HSE06 predicts that Mg2CdZnSe4 (I-42m) has a mean atomic volume of 26 Å^3/atom.

r²SCAN gives trigonal SrAs2O6 (P-31m, trigonal) a mean atomic volume of 12 Å^3/atom.

r²SCAN gives triclinic Nb12Sr14O42N (P-1, triclinic) (spin-paired calculation) a mean atomic volume of 13 Å^3/atom.

r²SCAN gives normal spinel magnesium aluminum oxide a mean atomic volume of 9 Å^3/atom. Experiment gives MgAl2O4 (Fd-3m) a volume of 9.45 Å³/atom (diffraction).

r²SCAN predicts that hexagonal Zr36Ge17BiN18 (P-6m2, hexagonal) has a mean atomic volume of 16 Å^3/atom.

HSEsol gives orthorhombic InNaK2As2 (Ibam, orthorhombic) a mean atomic volume of 29 Å^3/atom. As measured, InNaK2As2 (Ibam) has a volume of 29.26 Å³/atom (diffraction).

r²SCAN predicts that orthorhombic Pr5As4Te (Immm, orthorhombic) has a mean atomic volume of 29 Å^3/atom.

r²SCAN gives triclinic WSn15Bi16O56 (P-1, triclinic) a mean atomic volume of 14 Å^3/atom.

r²SCAN+rVV10 predicts that triclinic (NH3OH)2C4O4N10·H2O (P-1, triclinic) has a mean atomic volume of 9 Å^3/atom.

r²SCAN+rVV10 gives RbAu2Bi4 (P42/mnm) a mean atomic volume of 29 Å^3/atom.

r²SCAN gives tetragonal Ga5PdTh (P4/mmm, tetragonal) a mean atomic volume of 20 Å^3/atom.

r²SCAN+U+rVV10 predicts that Li3CuF6 (R-3) has a mean atomic volume of 10 Å^3/atom.

r²SCAN predicts that orthorhombic CdAgPr (Pnma, orthorhombic) (spin-paired calculation) has a mean atomic volume of 25 Å^3/atom.

r²SCAN gives alpha-sodium tetrathiophosphate a mean atomic volume of 21 Å^3/atom. In experiments on it, the volume is 21.44 Å³/atom (300 K, diffraction).

r²SCAN+rVV10 gives rhombohedral SbSiTe3 (R-3, rhombohedral) a mean atomic volume of 32 Å^3/atom.

HSE06 gives cubic Ca4GeSiO8 (F-43m, cubic) a mean atomic volume of 13 Å^3/atom.